Computed values

PbGa₂O₄ [#9], (001)-plane biaxial strain: +1.5%
functional: DFT-PBE
remark: doubtful
electron band mass: 0.83 m0

ordered GaP₀.₆₂₅As₀.₃₇₅ [#6]
functional: DFT-PBE
electron band mass: 0.15 m0

Pb3PtS8 [R-3m]
functional: GLLB-SC
electron band mass: 0.65 m0

LiGeNbO₅ [#62], -0.5% uniaxial strain parallel to [100]
functional: DFT-PBE
remark: doubtful
electron band mass: 1.83 m0

Li₅AgCl₆ [#12]
functional: DFT (LDA)
electron band mass: 0.53 m0

Sc₃InS₃Se₃ [#160]
functional: DFT (LDA)
electron band mass: 0.55 m0

Ge2CO6 [C2]
functional: PBE+rVV10L
electron band mass: 0.51 m0

Zr3N4 [Fd-3m]
functional: DFT (LDA)
electron band mass: 0.24 m0

SrAg₂ZrS₄ [#35]
functional: DFT (r2SCAN)
electron band mass: 0.63 m0

ordered ZnS₀.₅Te₀.₅ [#115]
functional: DFT (LDA)
electron band mass: 0.09 m0

Ga4TeSeS2, sheet, +2% biaxial strain in its plane
functional: r2SCAN+D3(BJ)
electron band mass: 0.20 m0

antiferrodistortive strontium titanate, -3.6% biaxial strain in (001), no Poisson relaxation
functional: mBJ
electron band mass: 0.86 m0
experiment: unstrained SrTiO3 (I4/mcm): electron mass 1.5 m_e (single crystal, quantum oscillations)

GeSi₂ [#12], +1.5% uniaxial strain parallel to [100]
functional: DFT-PBE
electron band mass: 0.20 m0

ordered Ga₀.₂₅Al₀.₇₅N [#215]
functional: DFT-PBEsol
electron band mass: 0.44 m0

MgZnSc₄O₈ [#216]
functional: DFT-PBEsol
electron band mass: 0.55 m0

vacancy-ordered double perovskite cesium hexachlorostannate, +2.4% biaxial strain in (001), no Poisson relaxation
functional: GLLB-SC
electron band mass: 0.81 m0

beta-Cu2HgI4 [I-42m], -1.2% biaxial strain in the (100) plane
functional: DFT (r2SCAN)
electron band mass: 0.24 m0

cubic double perovskite BYNO, +1.5% uniaxial strain parallel to [111]
functional: mBJ
remark: doubtful
electron band mass: 0.88 m0

H₂CdGeO₄ [#6], (001)-plane biaxial strain: -3%
functional: DFT-PBEsol
electron band mass: 0.26 m0

MgSnN₂ (magnesium tin nitride) [#156]
functional: LAK
remark: doubtful: the gap is so narrow that the bands may be inverted
electron band mass: 0.09 m0

beta-silicon nitride, pressurized to 10 GPa
functional: rSCAN
electron band mass: 0.49 m0
experiment: Si3N4 (amorphous): electron mass 0.5 m_e (film, approximate value)

Ba₂ScNbO₆ [#123]
functional: rev-vdW-DF2
electron band mass: 0.43 m0

GeSi₂N₄ [#9], -2.25% biaxial strain in (001), no Poisson relaxation
functional: DFT (LDA)
electron band mass: 0.68 m0

ScCu₂InO₄ [#12], (001)-plane biaxial strain: -2%
functional: GLLB-SC
electron band mass: 0.53 m0